DFT results

## InGa3Sb4 (space group P3m1)
r2SCAN results
formation energy: -0.20 eV per atom

## PrAu2Al2 (space group P4/nmm), +1.5% biaxial strain in the (110) plane
PBEsol results
remark: doubtful
density of states within about 0.2 eV of the Fermi energy: 1.868 states/eV per atom
strain-induced change in total energy: -0.901 meV atom⁻¹

## BaZnNF (space group P4/nmm)
PBE+D3 results
calculated direct gap E$_g$,dir: 1.533 eV

## α-gallium nitride, biaxial ε$_∥$ = +3%, (0001) plane
HSE06@PBE results
calculated bandgap energy: 2.77 eV
measured: unstrained GaN (wurtzite, P63mc): band gap = 3.39 eV (298 K)

## magnesium cadmium mercury selenide Mg$_3$Cd$_4$HgSe$_8$ (space group Pm), biaxial ε$_∥$ = +1%, (010) plane
LDA results
mean atomic volume: 26.7 Å³ per atom

## Cu2PbTiO4 (space group I-4m2)
MACE-MPA-0 (machine-learned potential) results
formation energy: -1.38 eV per atom

## hafnium zirconium tin oxide HfZrSn$_2$O$_8$ (space group Pm), in the HfZrTi$_2$O$_8$ lattice
PBEsol results
average nearest-neighbor distance: 1.972 Å
⟨d⟩ from the Sn site to its 5 NNs: 2.018 Å

## zirconium tungsten carbide ZrWC$_2$ (space group P$\bar{6}$m2), biaxial ε$_∥$ = -1%, (0001) plane
PET-OMat-S (machine-learned potential) results
remark: without LO-TO splitting
maximum zone-center phonon frequency (no LO-TO splitting): 699 cm-1

## barium manganese phosphide BaMn$_2$P$_2$ (space group I4/mmm)
PBEsol results
mean atomic volume: 17.7 Å³ per atom

## gamma-TiAl (space group P4/mmm)
r2SCAN results
density ρ: 3.870 g/cm^3
average nearest-neighbor distance: 2.812 Å
a-axis length: 2.812 Å
c-axis lattice parameter: 4.061 Å
⟨d⟩ from the Ti site to its 12 NNs: 2.832 Å
measured: TiAl (tetragonal P4/mmm): a = 2.826, c = 4.074 Å (phase in multiphase Dy-doped Ti-Al alloy, XRD Rietveld refinement); TiAl (γ, L1_0, P4/mmm): density = 3.837 g/cm³

## strontium lead titanium oxide SrPbTi$_2$O$_6$ (space group P4/mmm), biaxial ε$_∥$ = +0.75%, (001) plane
PBEsol results
lowest q = 0 optical phonon frequency ν$_{opt}$ (minus sign if imaginary): -156.6 cm-1

## Zr$_5$C$_2$N$_3$ (space group I4/mmm)
MACE-MPA-0 (machine-learned potential) results
shear modulus (VRH average): 163.7 GPa
Young's modulus (Voigt–Reuss–Hill average): 405.0 GPa
C$_{11}$: 466.4 GPa
C$_{12}$: 165.9 GPa
C$_{13}$: 132.6 GPa
C$_{33}$: 512.6 GPa

## Zn5Ga (space group P-6m2)
r2SCAN results
remark: doubtful: the k-mesh, or the interpolation on it, may be too coarse
density of states within about 0.2 eV of the Fermi energy: 0.239 states/eV per atom

## niobium tungsten germanide Nb$_2$WGe$_6$ (space group C222)
LDA results
formation energy: -0.30 eV per atom

## tantalum nickel germanide TaNiGe (space group P4/nmm)
PBE results
formation energy: -0.09 eV per atom

## Al$_5$InTe$_3$Se$_3$, two-dimensional structure, biaxial in-plane strain ε = +4%
revPBE results
remark: doubtful
ionization potential: 5.15 eV

## Nb$_2$GeS (space group Imm2)
revTPSS results
remark: doubtful
density of states within about 0.2 eV of the Fermi energy: 0.190 states/eV per atom

## intermetallic PtHgIn (space group P3m1), biaxial ε$_∥$ = -1.2%, (0001) plane
PBEsol results
mean atomic volume: 21.4 Å³ per atom

## Zn3BiPAs2 (space group P-6m2)
PET-MAD-S 1.6 (machine-learned potential) results
formation energy: 0.11 eV per atom

## cubic PbTiO3 (space group Pm-3m)
revTPSS results
remark: doubtful
CBM effective mass: 0.68 mₑ

## WC-type niobium nitride
r2SCAN results
C$_{33}$: 808.6 GPa
C$_{44}$: 226.7 GPa

## SnSSe (space group P6$_3$mc)
r2SCAN results
remark: doubtful: it includes the strain energy of another functional's geometry
formation energy: -0.13 eV per atom

## intermetallic CoAg (space group R$\bar{3}$m), (0001)-layered antiferromagnetic order
PBEsol results
net magnetic moment μ: 0.00 μB/atom

## CdI2-type magnesium iodide, biaxial ε$_∥$ = +1.2%, (0001) plane
vdW-DF2 results
mean atomic volume: 36.9 Å³ per atom
measured: unstrained MgI2 (P-3m1): volume = 34.18 Å³/atom (150 K, diffraction)